[DFT (PBE)] In2Sb2STe5, 2D sheet (remark: doubtful): IP = 5.40 eV
[MACE-MPA-0 (machine-learned potential)] B2 TiZn: formation energy from the elements = -0.19 eV/atom
[DFT (PBE)] cubic indium monotelluride (space group Fm-3m): mean density of states in a window of roughly ±0.2 eV centred on EF = 0.506 states/eV per atom
[DFT (PBEsol)] rock-salt lithium chloride (space group Fm-3m), +3% biaxial strain in the (110) plane: conduction-band effective mass = 0.46 m₀
[optB88-vdW] monoclinic SnGe2Si3N8 (space group Pm), at 15 GPa: conduction-band effective mass = 0.45 m₀
[r²SCAN+rVV10] monoclinic zirconia: conduction-band effective mass = 1.42 m₀
[DFT-LDA] trigonal B2NP (space group P3m1): calculated Eg^dir = 1.024 eV
[DFT (PBEsol)] cubic RbKTiCl6 (space group F-43m), +1% uniaxial strain along [001], other dimensions held: calculated Eg^dir = 2.088 eV
[DFT (PBEsol)] Zr2TiGeO8 (space group Cm), at 20 GPa: hole conductivity effective mass (directional harmonic mean) = 3.137 m₀
[GW (G₀W₀@PBE)] 4H-silicon carbide, +1.5% biaxial strain in the (0001) plane: calculated Eg^dir = 4.295 eV [experimental value: unstrained SiC (cubic, F-43m): smallest direct gap = 6.0 eV (300 K)]
[DFT (PBE)] Li2CdSiTe4 (space group I-4), +6.75% shear strain between [100] and [001]: hole conductivity effective mass (directional harmonic mean) = 0.411 m₀, E_strain = 7.036 meV atom⁻¹, shear stress σs = 1.058 GPa
[WC] α-sodium cobalt oxide, +3% uniaxial strain along [1-100]: E_strain = 6.967 meV atom⁻¹, uniaxial stress (+ tensile, − compressive) = 8.006 GPa
[PET-OMat-S (machine-learned potential)] delafossite copper indium oxide (space group R-3m), -1% biaxial strain in the (0001) plane: lowest optical phonon frequency at Γ (imaginary shown as negative) = 122.2 cm-1
[r²SCAN+rVV10] monoclinic Bi4S3Te3 (space group C2/m): formation energy from the elements = -0.33 eV/atom
[DFT (PBEsol)] cubic PtNiSi (space group F-43m): volume per atom = 14.3 A^3/atom
[DFT (PBE)] orthorhombic BST50 (space group Amm2), +1.5% biaxial strain in the (001) plane: volume per atom = 13.2 A^3/atom
[SevenNet-0 (machine-learned potential)] orthorhombic Sr3TiRu2O9 (space group Cmmm), +2.25% uniaxial strain along [100]: volume per atom = 12.6 A^3/atom
[DFT (PBEsol)] monoclinic SrCaCd4P4 (space group C2/m): lowest optical phonon frequency at Γ (imaginary shown as negative) = 59.01 cm-1
[HSE06@PBE] rhombohedral Ca2MgZn3O6 (space group R3): calculated bandgap energy = 3.33 eV
[PBE+D3(BJ)] monoclinic WMoS4 (space group Pm), +1% biaxial strain in the (001) plane: volume per atom = 17.5 A^3/atom
[DFT-LDA] monoclinic Sn4S2SeTe (space group Pm): volume per atom = 25.9 A^3/atom
[r2SCAN meta-GGA] tetragonal silica (space group I4/mmm), at 9 GPa (remark: doubtful): hole conductivity effective mass (directional harmonic mean) = 1.779 m₀
[r2SCAN meta-GGA] hexagonal niobium disilicide: calculated bandgap energy = 0.00 eV [experimental value: band gap = 0 eV (a metal, no gap)]
[GFN1-xTB (tight binding)] zinc-blende gallium nitride, at 4 GPa: bulk modulus B = 115 GPa [experimental value: GaN (wurtzite, P63mc): bulk modulus = 187 GPa (high-pressure X-ray diffraction)]
[DFT-LDA] CuIn2GeO6 (space group P-6m2), +1.5% biaxial strain in the (11-20) plane: a = 3.417 angstrom, unit-cell edge length c = 11.56 angstrom, calculated density = 6.676 g cm⁻³, average nearest-neighbor distance ⟨dNN⟩ = 1.937 angstrom, smallest first-neighbour distance of indium = 2.093 angstrom, longest In–X distance (X = first-shell neighbor) = 2.380 angstrom
[PW91] monoclinic Ge2SiN4 (space group Pm): calculated bandgap energy = 3.20 eV
[DFT-LDA] hexagonal PdCo5 (space group P-6m2), +1.2% biaxial strain in the (11-20) plane: mean density of states in a window of roughly ±0.2 eV centred on EF = 0.976 states/eV per atom, spin polarization P close to the Fermi level = -63.99 %, largest on-site spin moment = 1.709 Bohr magnetons
[DFT (PBEsol)] Cd5SSe4 (space group R3m): formation energy from the elements = -0.57 eV/atom
[DFT (PBE)] orthorhombic sodium ferrate (space group Cmcm), -1.6% biaxial strain in the (001) plane: magnetization M = 0.29 Bohr magnetons per atom
[r²SCAN+rVV10] TiSiS4 (space group P-4m2): bulk modulus B = 31 GPa
[SCAN] RuSi (space group P63/mmc), started as wurtzite: formation energy from the elements = 0.01 eV/atom [experimental value: RuSi (phase not stated): formation enthalpy = -0.347 eV/atom (298 K)]
[LAK] hexagonal Pt3Pd3GeSi2 (space group P-62m): mean density of states in a window of roughly ±0.2 eV centred on EF = 0.180 states/eV per atom